formula & symmetry & system & method & remark & result & experiment \\
\hline
trigonal W$_{2}$MoCrN$_{4}$ & P$\bar{3}$m1, No. 164 & Ni atom occupying a Cr lattice site, 1 in 4 & vdW-DF-cx & - & density of states within about 0.4 eV of the Fermi level 0.484 states/eV per atom; spin polarisation near the Fermi level 7.71 %; net spin moment of the cell 5.333 μB; largest spin moment on one atom 1.489 μB & - \\
tetragonal ordered Hf$_{0.5}$Zr$_{0.5}$O$_{2}$ & I4$_{1}$/a, No. 88 & - & DFT (PBE) & - & mean electron effective mass 0.86 m_e & - \\
hcp Hf & P63/mmc & neutral N interstitial, 36-atom cell, from the pure elements & DFT (PBEsol) & - & formation energy -4.30 eV & - \\
monoclinic TiSnS$_{4}$ & C2/m, No. 12 & 2D slab, 1 layer & DFT-LDA & - & work function 6.48 eV & - \\
HfTi2Si3C6 & P31m & neutral Hf-on-Ti antisite, 36-atom cell, from the pure elements & PET-OMat-S (machine-learned potential) & - & formation energy 0.30 eV & - \\
(11$\bar{2}$0) rhombohedral PdZnAl$_{4}$ surface & R$\bar{3}$m, No. 166 & 8.3 Å film & DFT (PBEsol) & - & surface energy 1.30 J/m2 & - \\
trigonal ordered W$_{0.25}$Mo$_{0.75}$N & P$\bar{3}$m1, No. 164 & neutral N self-interstitial, 32-atom cell & DFT (PBE) & - & density of states within about 0.4 eV of the Fermi level 0.392 states/eV per atom & - \\
MgZnO2 & C2 & neutral Mg vacancy (site 2 of 3), 36-atom cell & PBEsol+D3(BJ) & - & net spin moment of the cell 2 μB; largest spin moment on one atom 0.452 μB & - \\
MnP-type PdGe & Pnma & (010) surface, 5.3 Å film & r2SCAN meta-GGA & - & mean distance to the nearest neighbour 2.467 Å; distance between the film's outermost nuclei 3.383 Å; shortest distance between two atoms 2.465 Å & - \\
cubic silica (SiO$_{2}$) & Fd$\bar{3}$m, No. 227 & - & DFT (PBE) & - & volume 17.3 Å³/atom & volume = 15.04 Å³/atom (diffraction) \\
(001) γ-stannous fluoride surface & - & 8.2 Å film & DFT (PBE) & - & ionization energy 5.51 eV & - \\
monoclinic ordered Ti$_{0.5}$Zr$_{0.5}$O$_{2}$ & P2$_{1}$, No. 4 & - & DFT (PBE) & - & volume 10.9 Å³/atom & - \\
(11$\bar{2}$0) rhombohedral ordered Zr$_{0.5}$Ti$_{0.5}$N surface & R$\bar{3}$m, No. 166 & 7.8 Å film & DFT (PBEsol) & - & work function 2.82 eV & - \\
trigonal TiWN & P31m, No. 157 & neutral Ti self-interstitial, 27-atom cell, from the pure elements & DFT (PBE) & - & formation energy 6.60 eV & - \\
tetragonal tungsten disilicide & I4/mmm, No. 139 & Al atom occupying a Si lattice site, 1 in 18 & r2SCAN meta-GGA & doubtful: it includes the strain energy of another functional's geometry & substitution energy 0.02 eV & - \\
α-manganese sulfide & - & - & revPBE & not the ground state & net magnetic moment 2.31 μB/atom & - \\